compound  symmetry  case  functional  remark  result  measured
2H-SiC  P63mc  +0.5% uniaxial strain along [11-20]  GFN1-xTB (tight binding)  -  volume 11.4 Å³/atom  unstrained SiC (P63mc): volume 10.34 Å³/atom (diffraction)
PbSiC  Cm  -  GAM  -  volume 24.2 Å³/atom  -
Ca2STe  R3m  -  HSE06  -  theoretical smallest direct gap 3.142 eV  -
MoPt3  I4/mmm  -  PBEsol  -  formation energy -0.30 eV/atom  -
CdZn2Te3  Cc  +1.5% biaxial strain in the (001) plane  PBEsol  doubtful  static dielectric constant 12.1  -
AgMnInS3  P1  (001) plane strained biaxially by +2%  PBEsol  -  volume 22.8 Å³/atom  -
LaSeO3F  P-1  -  SevenNet-0 (machine-learned potential)  -  bulk modulus 41 GPa  -
GaAl3P2As2  R3m  -  LDA  -  volume 21.2 Å³/atom  -
In4As3Sb  R3m  -  r2SCAN  -  density 5.549 g/cm³; mean distance to the nearest neighbour 2.665 Å; lattice constant a 4.399 Å; lattice constant c 43.16 Å; mean distance from the In site to its 4 nearest neighbours 2.697 Å  -
YBiO2I2  P4mm  (001) plane strained biaxially by +3%, remaining dimensions unchanged  LDA  -  energy relative to the unstrained cell 18.84 meV/atom; mean in-plane stress, positive in tension 4.202 GPa  -
TlMgAlI2Br4  C2  -  HSE06  -  theoretical band gap 3.91 eV  -
Ba2HfZrAu4Ga4  Imm2  -  SevenNet-l3i5 (machine-learned potential)  -  shear modulus (Hill average) 18.02 GPa; Young's modulus (Hill average) 49.20 GPa; highest zone-centre vibration of the computed cell 180.1 cm⁻¹; energy of mixing from BaHfAu2Ga2 and BaZrAu2Ga2 in the P-6m2 structure 0.329 meV/atom; Poisson's ratio (Hill average) 0.365; longitudinal speed of sound in a polycrystal 3.014 km/s  -